DFT results

USbBi (space group No. 129), neutral missing Bi atom, 24-atom simulation cell, with respect to the elemental phases | DFT (PBEsol) | formation energy 1.24 eV
ruthenium diboride (space group No. 59), (100)-oriented surface, 8.6 Å thick | WC | work function 5.11 eV
SnTa₂O₆ (space group No. 12) | BLYP | volume 15.4 Å³ per atom; vs measured: SnTa2O6 (Cc): volume 12.85 Å³/atom (diffraction)
Zn₂Cu₂Ca₃Sb₄ (space group No. 164), substitutional Cd on the Zn site, on 1 of 6 sublattice sites | DFT (PBEsol) | substitution energy 0.06 eV
Ag₅Ti₂ (space group No. 139) | EAM (force field) | bulk modulus 98 GPa
Ag₅Zr (space group No. 12), substitutional Cu on the Ag site (next to 12 Ag), on 1 of 30 sublattice sites | r2SCAN meta-GGA | density of states within about 0.4 eV of the Fermi level 0.426 states/eV per atom
TaWMoSi6 (space group I4mm), neutral Si vacancy (next to 4 Mo, 5 Si and 1 W), 36-atom cell | r2SCAN meta-GGA | density of states within about 0.4 eV of the Fermi level 0.303 states/eV per atom
cadmium polonide (space group No. 216) | r2SCAN+D3(BJ) (remark: doubtful: it includes the strain energy of another functional's geometry) | formation energy -0.30 eV per atom
LaRhSiN (space group P4/nmm) | SevenNet-l3i5 (machine-learned potential) | shear modulus (Hill average) 40.74 GPa | Young's modulus (Hill average) 111.8 GPa | elastic constant C11 171.4 GPa | elastic constant C12 113.0 GPa | elastic constant C13 129.9 GPa | elastic constant C33 277.2 GPa
Pb₃MgS₄ (space group No. 166) | PET-MAD-S 1.6 (machine-learned potential) | formation energy -0.91 eV per atom
CaV2O5 (space group P21/m) | LC-ωPBE (remark: doubtful) | calculated widest gap near the Fermi level 9.343 eV
NaLiNb2Se4 (space group P-3m1), (10-10) surface, 6.1 Å film | DFT (PBEsol) | ionization energy 4.39 eV
MoTa₂Zr₂C₅ (space group No. 44), (010)-oriented surface, 9.0 Å thick | HSE06 hybrid DFT (remark: doubtful: it includes the strain energy of another functional's geometry) | surface energy 1.51 J/m²
Zn₄Cd₄S₅Te₃ (space group No. 156) | HISS (remark: doubtful) | calculated widest gap near the Fermi level 0.940 eV
MoTaN (space group No. 8), (010)-oriented surface, 5.9 Å thick | r2SCAN+D3(BJ) (remark: doubtful: the cells may differ in a second way, such as a distortion that only some of them made, so their differences needn't come from the stated change) | work function 3.24 eV
Mo₄Ta (space group No. 139), substitutional W on the Mo site (8-fold site), on 1 of 20 sublattice sites | BEEF-vdW (remark: doubtful: it includes the strain energy of another functional's geometry) | substitution energy -0.01 eV
strontium orthogermanate (space group No. 14) | r2SCAN meta-GGA | calculated widest gap near the Fermi level 4.497 eV | calculated gap between filled and empty levels 4.497 eV
Al₂ZnW (space group No. 119), (100)-oriented surface, 7.4 Å thick | SCAN+rVV10 (remark: doubtful: it includes the strain energy of another functional's geometry) | surface energy 2.63 J/m²
A15 triniobium aluminide | DFT (PBEsol) | density of states within about 0.4 eV of the Fermi level 1.280 states/eV per atom
hexagonal tungsten disilicide (space group No. 180), substitutional Au on the Si site, on 1 of 18 sublattice sites | r2SCAN meta-GGA | substitution energy 1.51 eV
Al₂ZnPdSc₄ (space group No. 166), neutral missing Al atom, periodic cell with 32 atoms | r2SCAN meta-GGA | mean outward shift of the defect site's first shell of neighbours -0.102 Å | largest shift of a host atom 0.341 Å
cubic indium nitride, substitutional Na on the In site, on 1 of 16 sublattice sites | MACE-MPA-0 (machine-learned potential) | substitution energy 1.51 eV
Pd2Al (space group I4/mmm), (001) surface, 14.8 Å film | HSE06 hybrid DFT (remark: doubtful: it includes the strain energy of another functional's geometry) | surface energy 1.37 J/m²
SnAg₂STe₂ (space group No. 36), (100)-oriented surface, 13.2 Å thick | HSE06 hybrid DFT | calculated smallest direct gap 1.058 eV